At the PET-OMat-S+D3(BJ) (machine-learned potential) level, a 2D sheet of InGaSeTe (space group R3m) (1 layer) shows a formation enthalpy of -0.27 eV per atom. At the LDA level, the (110) surface of B2 ScRh (space group Pm-3m) (13.5 Å film) (remark: doubtful: it includes the strain energy of another functional's geometry) shows an E_surf of 1.88 J m-2. At the MACE-MPA-0 (machine-learned potential) level, MgSiO3 (space group R3c) shows an incompressibility of 216 GPa. In experiments on MgSiO3 (Pnma), the bulk modulus is 264 GPa (Brillouin scattering). According to PBE, the (100) facet of TiGaSb (space group Fdd2) (5.3 Å film) has a WF of 4.37 eV. At the PBE level, the (100) facet of ZrO2 (space group P42/nmc) (10.8 Å film) (remark: doubtful: the cells may differ in a second way, such as a distortion that only some of them made, so their differences needn't come from the stated change) shows a theoretical min. direct gap of 3.535 eV. Experiment gives ZrO2 (tetragonal, P42/nmc) a smallest direct gap of 5.87 eV (film, nanostructure, 5 nm layers in Al2O3 nanolaminate, Al2O3 absorption subtracted, optical transmission and reflection). At the PBEsol level, HfSnSi2O8 (space group I-4m2) shows a ⟨ε_∞⟩ of 3.975, an orientationally averaged refractive index in the long-wavelength limit of 1.994 and an optical anisotropy Δn (n_e − n_o) of 0.035. At the r2SCAN level, the (010) facet of MnFe3 (space group Cmmm) (4.0 Å film) (remark: doubtful) shows a WF of 4.79 eV. At the AM05 level, the (010) facet of Ta2O5 (space group Cmmm) (13.1 Å film) shows a theoretical min. direct gap of 1.879 eV. In the lab, bulk Ta2O5 (Amm2) shows a band gap of 4.0 eV (powder, diffuse reflectance). According to LDA, KSc3VP4 (space group P-43m) has a cell length a of 6.133 Å. At the PBE+D3(BJ) level, a 2D sheet of epsilon-InSe (space group P-6m2) (3 layers) shows an electron affinity (EA) of 4.66 eV. As measured, InSe (layered, R3m) has an electron affinity of 4.45 eV (few layers). According to r2SCAN, the (11-20) facet of TiNbC2 (space group R-3m) (6.2 Å film) has a WF of 3.79 eV. According to LDA (VWN), ordered In0.5Ga0.5S (space group R3m) has a theoretical min. direct gap of 0.710 eV. According to PBE, W(Ta) (site 1 of 2) in TaN (space group P63/mmc) (1 in 16) has a ΔE_sub of 1.33 eV. At the PBE+D4 level, the (100) surface of Zn5S2Se3 (space group I-4m2) (6.0 Å film) (remark: doubtful: it includes the strain energy of another functional's geometry) shows an E_surf of 0.60 J m-2. According to r²SCAN+D3(BJ), the (110) facet of B2 CeTe (10.6 Å film) has a net spin moment of 0.92 μ_B/atom. According to r2SCAN, Co4HfZrSi4 (space group C2/m) has a formation enthalpy of -0.73 eV per atom. At the PBE level, La(Ba) in BaGaGeH (space group Cm) (under +4.5% of biaxial strain in the (11-20) plane, 25% La) shows a cell length a of 7.917 Å, a lattice constant b of 4.257 Å, a c of 5.465 Å, a ⟨d_NN⟩ (dopant site, 3-fold coordination) of 2.386 Å and a per-atom volume change ΔV/V_0 of -1.308 %. According to r²SCAN+rVV10, Al(Cd) in chalcopyrite CdSnAs2 (12.5% Al) has a theoretical electronic gap between occupied and empty levels of 0.000 eV. At the PBE level, a (100)-cut slab of PdNi (about 13 Å thick ({111} on the underlying cubic axes), with Au for the outermost Pd) shows a net spin moment of 0.45 μ_B/atom. According to PW91, a (11-20) film of TaC (about 8 Å thick) (remark: doubtful) has a density of states within about 0.2 eV of the Fermi energy of 0.367 states/eV per atom. At the PBEsol level, Mg substituting for Al in GaAlN2 (space group Pmc21) (1 in 8) (remark: doubtful: it includes the strain energy of another functional's geometry) shows a ΔE_sub of 3.28 eV. At the r2SCAN level, neutral V(Ti) in YTiGe (space group P4/nmm) (24-atom cell, from the pure elements) shows a formation energy E_f of 2.33 eV. According to MACE-MPA-0+D3(BJ) (machine-learned potential), Ga2Al2SiO8 (space group C2/m) has a formation enthalpy of -2.71 eV per atom. According to PBE+D3(BJ), hexagonal diamond Sn has a density of states within about 0.2 eV of the Fermi energy of 0.044 states/eV per atom.